According to DFT-LDA, cubic Mn₂O₃ in #206 has a theoretical energy band gap of 0.00 eV. As measured, Mn2O3 (Ia-3) has a band gap of 1.4 eV (film, optical absorptance).